Calculated properties

## Cu2SnTe3 [Cc]
MACE-MPA-0 (machine-learned potential) results
formation energy: -0.2 eV/atom
lab value: Cu2SnTe3 (phase not stated): formation enthalpy = -118.7 kJ/mol (298 K, EMF)

## HfCr2Ta3N6 [Pmm2]
GGA-PBE results
formation energy: -0.9 eV/atom

## ZrSiS [P4/nmm]
LDA results
remark: doubtful: it includes the strain energy of another functional's geometry
formation energy: -1.4 eV/atom

## ice VIII (H2O) [I41/amd]
MACE-MPA-0+D3(BJ) (machine-learned potential) results
formation energy: -1.2 eV/atom
lab value: H2O (ice, P63/mmc): formation enthalpy = -292.05 kJ/mol (298 K)

## MgInAlO4 [Imma]
GGA-PBE results
remark: doubtful: it includes the strain energy of another functional's geometry
formation energy: -2.3 eV/atom

## Pb3Cd3S2Se4 [P4mm]
r²SCAN results
formation energy: -0.6 eV/atom

## Ga3PAsSb [P3m1]
PET-MAD-S 1.6 (machine-learned potential) results
formation energy: -0.3 eV/atom

## CaMnO2 [I4_1/amd]
BLYP results
remark: doubtful: it includes the strain energy of another functional's geometry
formation energy: -2.3 eV/atom

## AgMnAlF6 [P4_2nm]
PBE+U results
formation energy: -3.0 eV/atom

## V2SiC [P4/mmm]
GGA-PBE results
formation energy: 0.2 eV/atom

## PtRhCo2 [R-3m]
r²SCAN results
remark: doubtful: it includes the strain energy of another functional's geometry
formation energy: 0.0 eV/atom

## GeC [Cm]
GGA-PBEsol results
remark: doubtful: it includes the strain energy of another functional's geometry
formation energy: 0.7 eV/atom

## NbPtSe2Te2 [Pm]
TPSS results
remark: doubtful: it includes the strain energy of another functional's geometry
formation energy: -0.4 eV/atom

## PdRu3SiGe3 [Pm]
SevenNet-0 (machine-learned potential) results
formation energy: -0.4 eV/atom

## Al4Se3S [Cm]
r²SCAN+D3(BJ) results
formation energy: -0.9 eV/atom

## ordered In0.5Ga1.5O3 [Cm]
vdW-DF2 results
formation energy: -1.7 eV/atom

## SnGe2S3 [P-3m1]
SevenNet-l3i5 (machine-learned potential) results
formation energy: -0.3 eV/atom

## WS3 [P4/nmm]
rVV10 results
remark: doubtful: it includes the strain energy of another functional's geometry
formation energy: -0.2 eV/atom

## KHS [P21/m]
GGA-PBEsol results
formation energy: -0.8 eV/atom
lab value: KHS (R-3m): formation enthalpy = -63.2 kcal/mol (298 K)

## BiScO3 [Pm-3m]
SevenNet-l3i5+D3(BJ) (machine-learned potential) results
formation energy: -2.1 eV/atom

## PbFePO5 [C2/m]
PBE+U results
formation energy: -2.1 eV/atom

## Pb2ZrHfO6 [R3m]
GGA-PBE results
remark: doubtful: it includes the strain energy of another functional's geometry
formation energy: -2.5 eV/atom

## hexagonal GaP
GGA-PBEsol results
formation energy: -0.4 eV/atom
lab value: GaP (F-43m): formation enthalpy = -100 kJ/mol (298 K, thermochemical tables)

## Mg2Zn2STe3 [Pmm2]
WC results
remark: doubtful: it includes the strain energy of another functional's geometry
formation energy: -0.6 eV/atom